Calculated properties

At the DFT (r2SCAN) level, Sc1 Se1 (#194) (spin-orbit: if heavy) shows an electrical resistivity due to phonon scattering at 300 K in the direction of highest conductivity (r²SCAN plus any spin-orbit coupling correction) of 23.27 μΩ-cm, a resistivity along the most resistive direction divided by that along the least resistive (r²SCAN, any spin-orbit correction included) of 1.94, an electron-phonon resistivity at 77 K in the Ziman approximation of 4.77 μΩ-cm, a temperature coefficient of the phonon-limited resistivity at 300 K (r2SCAN, with any spin-orbit correction) of 0.369 % per K, a τ<sub>Drude</sub> (300 K, r2SCAN, SOC-corrected where applicable) of 11.1 fs and a r2SCAN plasma energy including any spin-orbit correction of 3.59 eV.
At the r2SCAN+rVV10 level, a (0001)-oriented B1 Se1 surface (#160) shows a surface energy per unit area of 0.1 J m⁻².
According to perturbation theory (r2SCAN), In1 Sb1 Se1 (#6) has an electronic relative permittivity ε<sub>el</sub> provided to AMSET of 7.8.
According to r2SCAN, averaged at 300 K, over all directions, KSbO(OH)4 (P4/m) has a direction-averaged hole mass of 5.35 m_0.
At the r2SCAN+rVV10 level, a (110)-oriented Bi3 O2 Sr7 surface (#139) shows a surface energy per unit area of 0.6 J m⁻².
According to DFT (r2SCAN), C11b MoGe<sub>2</sub> has a shear modulus of 151 GPa and a Young's modulus E of 353 GPa.
According to r2SCAN+U, wolframite-type manganese tungstate has an incompressibility of 139 GPa. In the lab, it shows a bulk modulus of 131 GPa (single crystal, high-pressure single-crystal diffraction of Macavei and Schulz).
According to hybrid DFT (HSE06), Cu3Au3Nb2Te8 (R3m) has a calculated bandgap energy of 1.5 eV.